Experimentally, K2Se (Fm-3m) has a volume of 37.69 Å³/atom (diffraction). antifluorite K2Se was studied in rev-vdW-DF2, where its average volume per atom equals 37.3 Å^3/atom.
Within revPBE+D3, theta-Fe4Al13 (space group C2/m) is found to have a ΔHf of -0.34 eV per atom.
Measurements on ISbTe (C2/m) find a formation enthalpy of -55.9 kJ/mol (at 298 K, by electromotive force measurements). monoclinic ISbTe (space group #12) was studied in r²SCAN, corrected for spin-orbit coupling, where its ΔHf equals -0.25 eV per atom.
orthorhombic IrV was studied in BLYP, where its total magnetic moment per atom equals 0.00 μB per atom.